Computed values

At the DFT-PBEsol level, Cd5S2SeTe2 (R3m) (-2% biaxial strain in the (0001) plane) shows a lattice constant a of 4.257 Å, a lattice constant c of 54.31 Å, a density of 5.613 g/cm³, a mean distance to the nearest neighbour of 2.612 Å, a shortest distance from Cd to its first shell of neighbours of 2.522 Å and a longest distance from Cd to its first shell of neighbours of 2.807 Å. According to PET-MAD-S 1.6 (machine-learned potential), TaW2Mo2 (Cm) has a volume of 16.2 Å³ per atom. According to DFT-PBEsol, MnFeNi2 (Pmmm) (-2% biaxial strain in the (100) plane) has a density of states within about 0.2 eV of the Fermi level of 0.991 states/eV per atom, a spin polarisation near the Fermi level of -34.35 % and a largest spin moment on one atom of 3.171 μB. At the SCAN level, Pb2TiSnO6 (Pmm2) shows a computed smallest direct gap of 2.363 eV. According to MACE-MPA-0 (machine-learned potential), SnGe₂Te₃ (C2/m) has a volume of 28.8 Å³ per atom. At the DFT-PBEsol level, BaZn2Sn2 (P4/nmm) (+1% biaxial strain in the (001) plane) shows a volume of 25.1 Å³ per atom. Measurements on unstrained BaZn2Sn2 (P4/nmm) find a volume of 24.92 Å³/atom (diffraction). At the PBE+D3(BJ) level, In₂AsN (P4̄m2) shows a computed band gap of 0.00 eV. At the DFT-r2SCAN level, NbTi₃Ge₄Si₄ (C2) shows a volume of 15.0 Å³ per atom. At the DFT-PBE level, niobyl arsenate (P4/nmm) (-2% uniaxial strain along [110]) (remark: doubtful) shows a hole mass (harmonic mean over directions) of 2.101 m_e. According to DFT-PBEsol, BaPbZr₂O₆ (I4mm) (-1.6% biaxial strain in the (001) plane) has an electron effective mass of 0.42 electron masses. According to DFT-PBE, AuCuCl₂ (R3m) (at 1.5 GPa) has a volume of 21.3 Å³ per atom. At the DFT-PBE level, PbSi2N4 (I-42d) (on the lattice of GeSi2N4) shows a static dielectric constant of 21.9.